Calculated properties

Experimentally, unstrained In2S3 (tetragonal defect spinel, I41/amd) has a highest zone-centre phonon of 367 cm⁻¹ (Raman scattering). In2S3 (R-3c) (+0.5% biaxial strain in the (10-10) plane) was studied in HSE06 hybrid DFT (remark: without LO-TO splitting), where its highest zone-center phonon frequency equals 340 cm⁻¹.
Within r2SCAN meta-GGA, InLa2Sr (P4/mmm) is found to have a density of 5.442 g/cm³, a mean distance to the nearest neighbour of 3.412 Å, a lattice constant a of 4.316 Å, a lattice constant c of 7.867 Å and a mean distance from the La site to its 13 nearest neighbours of 3.815 Å.
SnTaV2 (Cmcm) was studied in AM05, where its calculated band gap equals 0.00 eV.
Within r2SCAN+rVV10, Al3AsInP3 (P3m1) (remark: doubtful: it includes the strain energy of another functional's geometry) is found to have a formation energy of -0.58 eV per atom.
Within OFR2, PdY (Cmcm) (+2.4% uniaxial strain along [010]) is found to have a density of states within about 0.2 eV of the Fermi level of 0.708 states/eV per atom, a mean Fermi velocity of 4.640 10⁵ m/s and a uniaxial stress, positive in tension of 1.830 GPa.
BSe (P-3m1) was studied in PET-MAD-S 1.6+D3(BJ) (machine-learned potential), where its volume equals 15.7 Å³ per atom.
As2Ga4PSb (I-4) was studied in PET-OMAD-S (machine-learned potential) (remark: without LO-TO splitting), where its highest zone-center phonon frequency equals 332 cm⁻¹.
Al2As3Ga2Sb (Cmm2) was studied in MN15, where its volume equals 24.0 Å³ per atom.